Q: What does SevenNet-0 (machine-learned potential) give for trigonal CsZnInCl6 (P312) (remark: without LO-TO splitting)?
A: The top optical phonon is 244 cm-1.

Q: What does SG4 give for cubic KVN2 (Fd-3m) (remark: without LO-TO splitting)?
A: The top optical phonon is 1085 cm-1.

Q: What does PET-MAD-S 1.6 (machine-learned potential) give for tetragonal Ba2Cu2AsSbF2 (P4mm) (remark: doubtful: it relaxed to a cell whose proportions differ from the given one's by over 8%; without LO-TO splitting)?
A: The top optical phonon is 262 cm-1.

Q: What does PET-OMAD-S (machine-learned potential) give for TiCu5 (F-43m) (remark: without LO-TO splitting)?
A: The top optical phonon is 407 cm-1.

Task: estimate the DFT-r2SCAN result for tetragonal Cr7Ga (I4/mmm) (remark: doubtful; without LO-TO splitting).
Answer: top optical phonon 298 cm-1

Task: estimate the DFT-r2SCAN result for trigonal ZnS (P3m1) (remark: without LO-TO splitting).
Answer: top optical phonon 342 cm-1
As measured, ZnS (F-43m) has a highest zone-centre phonon of 278 cm⁻¹ (at 16 K, by Raman scattering).

Task: estimate the DFT-PBEsol result for Mg5OSe4 (Immm) (remark: without LO-TO splitting).
Answer: top optical phonon 375 cm-1

Task: estimate the MACE-MPA-0 (machine-learned potential) result for orthorhombic Mg2SnS4 (Cmc2_1) (remark: without LO-TO splitting).
Answer: top optical phonon 336 cm-1
In experiments on Mg2SnS4 (Pnma), the highest zone-centre phonon is 400 cm⁻¹ (Raman).

Q: What does DFT-r2SCAN give for VFe2Al (P4/mmm) (remark: without LO-TO splitting)?
A: The top optical phonon is 431 cm-1.

Q: What does PET-MAD-S 1.6 (machine-learned potential) give for rhombohedral La2Rh3Cd (R-3m) (remark: without LO-TO splitting)?
A: The top optical phonon is 263 cm-1.

Task: estimate the DFT-PBEsol result for rhombohedral Zr2PtNiSi2 (R3m) (remark: without LO-TO splitting).
Answer: top optical phonon 313 cm-1

Task: estimate the PET-MAD-S 1.6 (machine-learned potential) result for orthorhombic Sc2Sn3 (Immm) (remark: without LO-TO splitting).
Answer: top optical phonon 233 cm-1

Task: estimate the DFT (LDA) result for hexagonal KSnP (P6_3mc) (remark: without LO-TO splitting).
Answer: top optical phonon 320 cm-1

Q: What does PET-OMAD-S (machine-learned potential) give for In4Se3 (R-3m) (remark: without LO-TO splitting)?
A: The top optical phonon is 134 cm-1.

Task: estimate the MACE-MPA-0 (machine-learned potential) result for trigonal KAgMnCl6 (P312) (remark: without LO-TO splitting).
Answer: top optical phonon 289 cm-1

Task: estimate the EAM (force field) result for TiCoCuNi (F-43m) (remark: without LO-TO splitting).
Answer: top optical phonon 290 cm-1

Task: estimate the r2SCAN+D3(BJ) result for C10H8Br2Cl2N2Pd (P-1) (at 2 GPa) (remark: without LO-TO splitting).
Answer: top optical phonon 3252 cm-1

Q: What does SevenNet-0 (machine-learned potential) give for tetragonal CeLaCd3Pb3 (P-4m2) (remark: without LO-TO splitting)?
A: The top optical phonon is 94 cm-1.

Task: estimate the PET-OMat-S (machine-learned potential) result for In3Al3Sb4As2 (P3m1) (remark: without LO-TO splitting).
Answer: top optical phonon 344 cm-1

Task: estimate the PET-OMat-S (machine-learned potential) result for tetragonal Sr2TaPt4Si3 (P-4m2) (remark: without LO-TO splitting).
Answer: top optical phonon 314 cm-1

Task: estimate the PET-OMAD-S (machine-learned potential) result for rhombohedral In6GaP6Sb (R3m) (remark: without LO-TO splitting).
Answer: top optical phonon 331 cm-1

Task: estimate the MACE-MPA-0 (machine-learned potential) result for CuIrSnSe4 (Imma) (remark: without LO-TO splitting).
Answer: top optical phonon 223 cm-1

Task: estimate the DFT-PBEsol result for monoclinic KTlGe2H6 (Pm) (remark: without LO-TO splitting).
Answer: top optical phonon 1716 cm-1

Q: What does PET-OMAD-S (machine-learned potential) give for monoclinic Pb3Se4 (C2/m) (remark: without LO-TO splitting)?
A: The top optical phonon is 147 cm-1.